Calculated properties

DFT-PBEsol gives ilmenite-type manganese metastannate an a-axis length of 5.360 angstrom, a c-axis length of 14.40 angstrom, a density of 6.163 g/cm^3 and an average nearest-neighbor distance ⟨dNN⟩ of 2.064 angstrom. As measured, MnSnO3 (R-3) has a = 5.359, c = 14.505 Å (diffraction).
DFT-PBEsol predicts that KAlTe2 [I4/mcm] (+2% biaxial strain in the (001) plane) has an a-axis length of 8.675 angstrom, a c-axis length of 6.864 angstrom, a density of 4.131 g/cm^3, an average nearest-neighbor distance ⟨dNN⟩ of 2.849 angstrom, a distance from aluminum to the closest atom in its first coordination shell of 2.655 angstrom and a maximum distance from Al to its first-shell neighbors of 2.655 angstrom.